First-principles data

Task: estimate the GW (G0W0@r2SCAN) result for a sheet of MgTe [R-3m] (1 layer).
Answer: calculated smallest direct gap 5.330 eV
Experiment gives bulk MgTe (F-43m) a band gap of 3.6 eV.